Computed values

Calculations on fluorite-type MgF2 (space group Fm-3m) with DFT-HSE06 yield a volume of 10 A^3/atom. Experiment gives MgF2 (P42/mnm) a volume of 10.88 Å³/atom (diffraction). Calculations on intermetallic DyCuPb (space group F4̄3m, cubic) with PBEsol+U yield a volume of 23 A^3/atom. With rigid-ion Morse (force field), we obtain for benitoite-type BaSi₄O₉ a volume of 13 A^3/atom. With SevenNet-l3i5 (machine-learned potential), we obtain for K2PbCd2Te4 (space group C2/m) a volume of 37 A^3/atom. With DFT-PBEsol, we obtain for Tl₂Mn₃Se₄ (thallium manganese selenide) (space group Fmmm, orthorhombic) (remark: not the ground state) a volume of 22 A^3/atom. With PET-MAD-S 1.6 (machine-learned potential), we obtain for RbAu₂PSe₄ (space group I222, orthorhombic) (biaxial ε∥ = +1.5%, (001) plane) a volume of 30 A^3/atom. Calculations on La2AgAuO4 (space group P-1) (+1% uniaxial strain along [010]) with DFT-HSE06 yield a volume of 18 A^3/atom. With r2SCAN+D3(BJ), we obtain for CO₂-III (8 GPa) a volume of 10 A^3/atom. Experiment gives CO2 (Pa-3) at ambient pressure a volume of 14.82 Å³/atom (150 K, diffraction). Calculations on WSi₈ (tungsten silicide) (space group I4/mmm, tetragonal) with MACE-MPA-0 (machine-learned potential) yield a volume of 13 A^3/atom. Calculations on γ-MnS (space group P63mc) (at 1 GPa) with DFT-PBEsol (remark: not the ground state) yield a volume of 21 A^3/atom. Experiment gives MnS (F-43m) at ambient pressure a volume of 21.95 Å³/atom (diffraction). Calculations on NaYCo₄O₈ (sodium yttrium cobalt oxide) (space group F4̄3m, cubic) with DFT-r2SCAN yield a volume of 10 A^3/atom. Calculations on Bi₂SbAsS₆Se₂ (space group P1, triclinic) with PET-MAD-S 1.6 (machine-learned potential) yield a volume of 30 A^3/atom. Calculations on Nb3CoNi2Si3 (space group P3m1) (+1% biaxial strain in the (0001) plane) with PET-OMat-S (machine-learned potential) yield a volume of 15 A^3/atom. With rev-vdW-DF2, we obtain for InBNSb (space group P3m1) a volume of 18 A^3/atom. With DFT-r2SCAN, we obtain for intermetallic Re₅Fe₃ (space group Cmmm, orthorhombic) a volume of 13 A^3/atom. With DFT-r2SCAN, we obtain for Pd₃Si₄ (palladium silicide) (space group R3̄m, rhombohedral) a volume of 16 A^3/atom. Calculations on intermetallic MnAu₆Ag₂ (space group C2/m, monoclinic) with DFT-r2SCAN yield a volume of 17 A^3/atom. With DFT-PBEsol, we obtain for intermetallic Fe₂AgGa₃ (space group P4/mmm, tetragonal) a volume of 13 A^3/atom. With DFT-r2SCAN, we obtain for Ga₄NAs₂P (space group R3m, rhombohedral) a volume of 19 A^3/atom. With LAK, we obtain for Ce2HfO6 (space group P-3m1) (-1% uniaxial strain along [0001]) a volume of 13 A^3/atom. With DFT-PBEsol, we obtain for Ag2AlGaSe4 (space group I-4) (+1.6% biaxial strain in the (001) plane) a volume of 24 A^3/atom. Calculations on TiNiCuAl (space group P-3m1) with r2SCAN+rVV10 yield a volume of 13 A^3/atom. Calculations on intermetallic Li₃In₂ (space group R3̄m, rhombohedral) with PET-OMat-S (machine-learned potential) yield a volume of 19 A^3/atom. Experiment gives it a volume of 19.18 Å³/atom (diffraction). With PET-OMat-S (machine-learned potential), we obtain for HgPbSe (mercury lead selenide) (space group P4/nmm, tetragonal) a volume of 31 A^3/atom. Calculations on Ru7Ga3 (space group C2/m) with DFT-HSE06 yield a volume of 14 A^3/atom. Calculations on intermetallic Au₂Sn (space group Fm3̄m, cubic) with BLYP yield a volume of 25 A^3/atom. With PET-OMat-S (machine-learned potential), we obtain for UNi₂Ge₂ (uranium nickel germanide) (space group I4/mmm, tetragonal) (biaxial ε∥ = +1%, (100) plane) a volume of 16 A^3/atom. Experiment gives unstrained UNi2Ge2 (I4/mmm) a volume of 15.96 Å³/atom (diffraction). With DFT-PBEsol, we obtain for ZrW2 (space group P63/mmc) a volume of 18 A^3/atom. Experiment gives ZrW2 (Fd-3m) a volume of 18.40 Å³/atom (diffraction). With r2SCAN+D3(BJ), we obtain for AsCl₃ (space group R3̄, rhombohedral) (4 GPa) a volume of 23 A^3/atom. With BEEF-vdW, we obtain for V3Cr4 (space group R-3) (at 5 GPa) a volume of 12 A^3/atom. Calculations on chalcopyrite MgSiP2 (space group I-42d) with DFT-r2SCAN yield a volume of 21 A^3/atom. In experiments on it, the volume is 20.65 Å³/atom (diffraction). Calculations on Rb3VCO8 (space group Cm) with DFT-HSE06 yield a volume of 17 A^3/atom.